Calculated properties

## BaSrScTaO6 in I-4
HSE06 hybrid DFT results
calculated bandgap: 4.88 eV

## BaTa2O6 in P-31m, gap: HSE06, wavelength: 589, thickness: 500
an independent-particle absorption spectrum (r²SCAN, shifted to HSE06's gap) results
constringence: 39.8

## Eu2Ir5P2 in R-3m
r2SCAN meta-GGA results
shear modulus μ: 89 GPa
Young's modulus E: 229 GPa

## Li2MoN2 in R3m
r2SCAN meta-GGA results
volume: 9.1 Å³ per atom

## Cr4CoGaSi2 in I4/mcm
r2SCAN meta-GGA results
calculated bandgap: 0.00 eV

## CoRh2Zn in Fm-3m
r2SCAN meta-GGA results
mass density: 10.40 g/cm^3
decomposition energy ΔEd (compound minus competing phases): 8 meV per atom
cohesion energy: 4.48 eV/atom
total density of states (TDOS) at EF: 0.80 per eV per atom

## Ba2ReTcO6 in P4/mmm
r2SCAN meta-GGA results
volume: 13.2 Å³ per atom

## Al2Se2S in Imm2
r²SCAN, on the structure from r²SCAN+rVV10 results
ε∞ (r2SCAN): 5.08

## HfO2 in P2_12_12
r2SCAN meta-GGA results
net spin moment: 0.00 μB per atom

## La2Au2In in P4/mbm
DFT (PBE) results
mass density: 9.64 g/cm^3
decomposition energy ΔEd (compound minus competing phases): -23 meV per atom
cohesion energy: 4.19 eV/atom
total density of states (TDOS) at EF: 0.74 per eV per atom

## Ni2ZnGa in Fm-3m, no spin
r2SCAN meta-GGA results
mass density: 8.94 g/cm^3
cohesion energy: 3.74 eV/atom
total density of states (TDOS) at EF: 0.50 per eV per atom

## BeZrN2 in Cm
DFT (PBE) results
net spin moment: 0.00 μB per atom

## CrAsO3 in P6_3mc
r²SCAN+U results
mass density: 4.45 g/cm^3
decomposition energy ΔEd (compound minus competing phases): 77 meV per atom

## Tl2AgSbSe4 in I-42m
DD-r²SCANH with spin-orbit coupling results
calculated bandgap: 1.08 eV

## RbMnZrF7 in Cmcm
r²SCAN+U results
formation enthalpy: -3.59 eV/atom

## AgWF8 in Pm
r²SCAN+U results
formation enthalpy: -2.26 eV/atom

## CsLuS2 in R-3m
r²SCAN+rVV10 results
formation enthalpy: -2.13 eV/atom

## Ag5Pb2O6 in P1
r2SCAN meta-GGA results
formation enthalpy: -0.46 eV/atom

## Na2Si3O7·H2O in P2_1/c
r²SCAN+rVV10 results
volume: 12.0 Å³ per atom
experimental value: volume = 12.32 Å³/atom (diffraction)

## Zr3NiO in Cmcm
r2SCAN meta-GGA results
mass density: 7.21 g/cm^3
decomposition energy ΔEd (compound minus competing phases): -25 meV per atom
cohesion energy: 6.31 eV/atom
total density of states (TDOS) at EF: 0.63 per eV per atom

## MgTi2V2N5 in Pm
r2SCAN meta-GGA results
formation enthalpy: -1.51 eV/atom

## Cs2NiI6 in Fm-3m
r²SCAN+rVV10 results
mass density: 5.20 g/cm^3
cohesion energy: 2.54 eV/atom

## Mn3B10 in C2/m, double counting: fixed, kelvin: 600
PBEsol+DMFT at 600 K with a fixed double counting, paramagnetic results
paramagnetic DMFT band gap: 0.0 eV
DMFT quasiparticle mass enhancement m*/mb: 1.7
DMFT-calculated electronic heat capacity coefficient per f.u.: 17.7 mJ/(mol K²)
largest long-lived local moment along one axis in paramagnetic DMFT: 0.5 Bohr magnetons
largest instantaneous local magnetic moment along one axis from DMFT: 1.83 Bohr magnetons

## Si in C2/c, no spin
DFT (PBE) results
volume: 17.6 Å³ per atom
experimental value: Si (Fd-3m): volume = 20.02 Å³/atom (diffraction)